Task: estimate the DFT-PBE result for VCoSi in Pnma.
Answer: lattice constant a 5.958 Å, lattice constant b 3.551 Å, lattice constant c 6.826 Å, density 6.344 g/cm³, mean distance to the nearest neighbour 2.334 Å and shortest distance between two atoms 2.244 Å
Measurements on it find a = 5.941 Å (powder, Guinier X-ray diffraction, on the paper's own axes).

Task: estimate the PET-OMAD-S (machine-learned potential) result for a neutral Nb-on-Ta antisite in TaNbWP3 in P3m1 (24-atom cell, from the pure elements).
Answer: formation energy -0.21 eV

Q: What does PBE+D3(BJ) give for AgGaBr₄ in C2/m (remark: without LO-TO splitting)?
A: The highest zone-center phonon is 228 cm⁻¹.

Q: What does PBE+D3(BJ) give for I incorporated on the Se sublattice (site 1 of 4) in Hf₃ZrSe₈ in P-3m1 (doped with 12.5% iodine)?
A: The lattice constant a is 3.724 Å, the lattice constant c is 24.80 Å, the mean distance from the doped site to its 3 nearest neighbours is 2.942 Å and the change in volume per atom is 2.286 %.

Task: estimate the LAK result for BaN2 in C2/c.
Answer: density of states within about 0.4 eV of the Fermi level 0.512 states/eV per atom

Task: estimate the vdW-DF-cx result for In₂Ga₂S₃Se in P3m1.
Answer: calculated widest gap near the Fermi level 0.782 eV and calculated gap between filled and empty levels 0.782 eV

Task: estimate the DFT-r2SCAN result for the (100) surface plane of SnGeSi in C2/m (H-capped slab of thickness 12.4 Å).
Answer: electron affinity 3.84 eV

Task: estimate the DFT-PBE result for ScBSO₂ in Cc.
Answer: elastic Debye temperature 549.1 K